crystal  space group  case  experimental value  method  remark  result
Lu15BiV16O64  I-4m2  -  -  DFT (r2SCAN)  -  magnetization M 0.0 μB/atom
matlockite lead fluorochloride  -  -  density 7.05 g/cm³ (matlockite)  r2SCAN+rVV10  -  theoretical density 7.24 g/cm³; decomposition energy ΔEd (compound minus competing phases) -47 meV atom⁻¹; atomization energy per atom 3.86 eV atom⁻¹
Sc₃CoC₄  Immm  -  -  DFT (r2SCAN)  -  surface energy γ of the lowest-energy face in its most stable termination 1.96 J m⁻²; work function of the most stable termination of the lowest-energy surface 1.99 eV
La₄Si₃  I4̄3d  -  -  DFT (PBEsol)  -  theoretical density 5.54 g/cm³; decomposition energy ΔEd (compound minus competing phases) 50 meV atom⁻¹; D(EF) 0.11 per eV per atom
Zr4GaP  P4/mcc  -  -  r2SCAN+rVV10  -  modulus of elasticity in shear 85 GPa; Young's modulus (Y) 209 GPa
Cs3BaEu4Mo8O32  F222  -  -  DFT (r2SCAN)  -  formation enthalpy -2.6 eV atom⁻¹
Y2Ga3Si  Pmm2  -  -  DFT (r2SCAN)  -  incompressibility 88 GPa
PbMg₈Hg₈Zn₁₅Se₃₂  P4̄  -  -  HSEsol  -  magnetization M 0.0 μB/atom
Cu₃Ru₄O₁₂  Im3̄  -  -  DFT (r2SCAN)  -  magnetization M 0.4 μB/atom
YSb₃Se₆  P2₁/m  nonmagnetic calculation  -  r2SCAN+rVV10  -  mean atomic volume 29 Å^3/atom
LiMg₆Ga  Amm2  -  -  DFT (r2SCAN)  -  incompressibility 39 GPa
Ruddlesden-Popper Ba₂ZrO₄  -  -  -  r2SCAN0  -  magnetization M 0.0 μB/atom
YbZn2  Imma  -  -  DFT (r2SCAN)  -  incompressibility 60 GPa
CaHgO2  R-3m  (01-12) surface  -  PET-MAD, on structures that it relaxed and DFT didn't  on (01−12), with the saddle 0.08 eV below the gas  energy barrier for dissociating gaseous H₂O on the surface from a machine learning force field (MLFF), with structures optimised by the same model 0.00 eV
Sb2TeSe2  R3m  -  -  r2SCAN+rVV10  -  theoretical density 6.05 g/cm³; decomposition energy ΔEd (compound minus competing phases) 9 meV atom⁻¹; atomization energy per atom 2.93 eV atom⁻¹
Ti₅Bi  P2₁/m  -  -  r2SCAN+rVV10  -  formation enthalpy -0.1 eV atom⁻¹
CuGeAsSe (0001)  R3m  -  -  DFT (r2SCAN)  -  H adsorption energy (r2SCAN) 0.21 eV
Sr₃LaV₃O₁₀  P4/mmm  -  -  DFT (r2SCAN)  the magnetic order is undecided  maximum local moment m_max 1.19 μB; Js 0.05 T; absolute DOS spin polarization at EF 19 %; E(lowest non-FM order) − E(FM) -16 meV per magnetic atom
CuMgInTe3  I-42d  (106) surface  -  DFT (r2SCAN)  -  surface formation energy 0.4 J m⁻²
Sc₂Ti₂O₇  C2/m  Pd incorporated on the Sc sublattice (PdSc)  -  the study of a defect (r2SCAN, against HSE06's band edges)  -  defect formation enthalpy at mid-gap EF under the growth conditions most favourable to the defect 1.80 eV; ΔHf of the defect at EF = E_VBM + Eg/2 on its energetically preferred site, in its most favorable growth limit 1.80 eV
HoCoGe  Pnma  -  -  DFT (r2SCAN)  -  modulus of elasticity in shear 61 GPa; Young's modulus (Y) 148 GPa
half-Heusler ZrCoBi  -  -  -  r2SCAN+rVV10  -  incompressibility 135 GPa
silver nitrite  Imm2  -  volume 14.10 Å³/atom (diffraction)  r2SCAN+rVV10  -  mean atomic volume 13 Å^3/atom
BaCoN  Pnma  -  -  DFT (r2SCAN)  -  modulus of elasticity in shear 23 GPa; Young's modulus (Y) 60 GPa